Within SevenNet-l3i5 (machine-learned potential), Mo2Co5NiAl4 (I4/mmm) is found to have a formation energy of -0.4 eV per atom.
Within WC, monoclinic MnCrAlB2 (#12) is found to have a density of states within about 0.4 eV of the Fermi level of 0.471 states/eV per atom.
HgF2 (Fm-3m) was studied in r²SCAN+D3(BJ), where its calculated band gap equals 1.4 eV.
tetragonal CaGaAlS4 (#125) (at the lattice parameters of SrGaAlS4) was studied in CAM-B3LYP, where its calculated smallest direct gap equals 6.662 eV.
Within GGA-PBEsol, alpha-Zn2V2O7 (C2/c) (-0.5% uniaxial strain along [001]) is found to have a static dielectric constant of 10. In the lab, unstrained Zn2V2O7 (C2/c) shows a static permittivity of 9.67 (polycrystal, microwave dielectric measurement).
rhombohedral AuRhS2 (#166) was studied in optB88-vdW, where its lowest optical phonon at the zone centre (negative if imaginary) equals 74.81 cm⁻¹.
Within r²SCAN+D3(BJ), Ca2Pd2Zn (C2/m) is found to have a volume of 21 Å³ per atom.
Within HSE06+BSE, monoclinic BaSrLaTaO6 (#8) (remark: doubtful) is found to have a binding energy of the lowest direct exciton of 0.680 eV and a refractive index at 589 nm with excitons of 2.163.
rhombohedral Pb4SiGe3 (#160) (at the lattice parameters of Sn4SiGe3) was studied in HSE, where its calculated band gap equals 0.0 eV.
TiFe2Co2Au (Imm2) (+2% biaxial strain in the (001) plane) was studied in GGA-PBEsol (remark: doubtful), where its lowest optical phonon at the zone centre (negative if imaginary) equals 119.6 cm⁻¹.
Within GGA-PBEsol, orthorhombic Hf3GeO8 (#47) is found to have a lowest optical phonon at the zone centre (negative if imaginary) of 55.12 cm⁻¹, a mean electronic relative permittivity of 4.911 and a long-wavelength refractive index (mean over directions) of 2.216.
AlBNP (Pmc21) was studied in GW (G₀W₀@r²SCAN), where its calculated band gap equals 1.8 eV.
rhombohedral GeSi3 (#148) ((0001)-plane biaxial strain: +1%, cell clamped out of plane) was studied in PET-OMAD-S (machine-learned potential), where its energy relative to the unstrained cell equals 2.189 meV/atom and its mean in-plane stress, positive in tension equals 1.836 GPa.
Within GGA-PBEsol, monoclinic Ca2Ge3O8 (#12) (remark: without LO-TO splitting) is found to have a highest zone-center phonon frequency of 683 cm⁻¹.
Within r²SCAN+D3(BJ), monoclinic NaLiCa2AsP (#6) (2/2 superlattice) (remark: doubtful) is found to have a hole mass (harmonic mean over directions) of 2.428 m_e.
Li4AgAu3S4 (C2/m) was studied in rev-vdW-DF2, where its mean electron effective mass equals 0.45 electron masses.